Calculated properties

Hf2Ru6C in Fm-3m, N substituting for C, 1 in 4; MACE-MPA-0 (machine-learned potential); substitution energy E_sub 0.80 eV
RhPd8 in I4/mmm; PBEsol; N(E) within ~0.4 eV of E_F 1.754 states/eV per atom
V2NbMoTe8 in Pmm2, Mn(V) defect (site 1 of 2), site fraction 1/4; r²SCAN+rVV10; maximum site-projected spin moment 3.547 μ_B
Ti4Cu2O in Fd-3m, Cd substituting for Cu, 1 in 8; HSE06; N(E) within ~0.4 eV of E_F 0.347 states/eV per atom; spin polarization P close to the Fermi level -9.98 %; net μ_spin per cell 10.18 μ_B; maximum site-projected spin moment 0.504 μ_B
NbMoSi in Pnma, V(Mo)^{0} defect, 24 atoms per supercell; r2SCAN; N(E) within ~0.4 eV of E_F 0.539 states/eV per atom
Hf3Zn2 in P4/mmm, (101) surface, 12.7 Å film; r2SCAN; surface energy per unit area 2.05 J/m^2
Pt3SeS5 in Cm, sheet, 2 layers; mTASK (remark: doubtful); CBM depth below vacuum 3.92 eV
La5Ga2 in Ibam, (110) facet, 14.0 Å thick; HSE06; work function φ 2.92 eV
CoNi4 in I4/m; HISS (remark: doubtful: the cells may be in different spin or electronic states, so their differences needn't come from the stated change); N(E) within ~0.2 eV of E_F 0.246 states/eV per atom; spin polarization P close to the Fermi level -20.12 %; maximum site-projected spin moment 2.239 μ_B
MoCo3Ge4 in R3; PET-OMat-S (machine-learned potential); Voigt–Reuss–Hill shear modulus 64.50 GPa; Young's modulus (Voigt–Reuss–Hill average) 169.4 GPa; elastic tensor component C11 232.9 GPa; elastic tensor component C12 100.0 GPa; elastic tensor component C13 116.4 GPa; elastic tensor component C33 231.3 GPa
TiRuSi in P-62m; SG4; mean atomic volume 14.0 Å3/atom [experiment: TiRuSi (Ima2): volume = 14.16 Å³/atom (diffraction)]
Ti2VMo5 in I4/mmm; HSE06; N(E) within ~0.4 eV of E_F 0.894 states/eV per atom
V3B2 in P4/mbm, Ni(V) defect (12-fold site), x_Ni = 16.7%; HSE06; N(E) within ~0.4 eV of E_F 0.375 states/eV per atom
CsLi2H3O3 in P2_1/m, P(O) defect (site 2 of 3), x_P = 16.7%; AM05; net μ_spin per cell 1 μ_B; maximum site-projected spin moment 0.084 μ_B
Hf5C3Sn2 in P-1; r2SCAN; N(E) within ~0.4 eV of E_F 0.261 states/eV per atom
Mn6Al2GaB6 in C2/m; SevenNet-l3i5 (machine-learned potential); bulk modulus K 235 GPa